formula & space group & system & functional & remark & result & experiment \\
\hline
MgAl2Se4 & Aem2 & - & TPSS & - & CBM effective mass 0.29 m_e & - \\
rhombohedral CaBi2TiO6 & R3 & 8 GPa & TPSSh & - & calculated smallest direct gap 3.839 eV & - \\
triclinic ZnCuMo2O8 & P-1 & 8 GPa & HSE06 & - & calculated energy gap 2.7 eV & - \\
triclinic C4H24Cl2N8NiO8S4 & P-1 & - & r²SCAN+rVV10 & doubtful & hole conductivity effective mass (directional harmonic mean) 5.856 m_e & - \\
SrIr2In9 & P6/mmm & - & PBEsol & - & average volume per atom 24 Å^3/atom & - \\
tetragonal Sr2IrO4 & I4/mmm & - & PBEsol & - & average volume per atom 14 Å^3/atom & Sr2IrO4 (I41/acd): volume 13.89 Å³/atom (diffraction) \\
tetragonal Ti4CoCu & P4/mmm & +1% (110) biaxial strain & PBEsol & - & strain component in the direction normal to (110) -1.035 % & - \\
Am2O2BrCl & P4mm & +3% biaxial strain in the (100) plane, other dimensions held & PBEsol & - & mean nearest-neighbor separation 2.580 Å; shortest bond length from Br to its first coordination sphere 3.238 Å; largest Br–ligand distance in the first coordination shell 3.528 Å & - \\
tetragonal Y2Co4Si3P & P4mm & alternating spin-up and spin-down (101) planes & PBEsol & - & electronic DOS in a window of about ±0.2 eV centered on the Fermi energy 0.671 states/eV per atom; largest local magnetic moment (spin contribution) 0.000 μ_B; energy difference ΔE relative to the calculation started from ferromagnetic (FM) order 1.68 meV per Co atom & - \\
AuTl & Pnma & - & HISS & doubtful: it relaxed to a cell whose proportions differ from the given one's by over 8% & electronic DOS in a window of about ±0.2 eV centered on the Fermi energy 0.289 states/eV per atom & - \\
triclinic C34H20F4O2 & P-1 & 1.5 GPa & HSE06+D3(BJ) & without LO-TO splitting & ω_max(Γ) 3278 cm-1 & - \\
trigonal Ba2CaTe3 & P-3m1 & - & vdW-DF-cx & without LO-TO splitting & ω_max(Γ) 187 cm-1 & - \\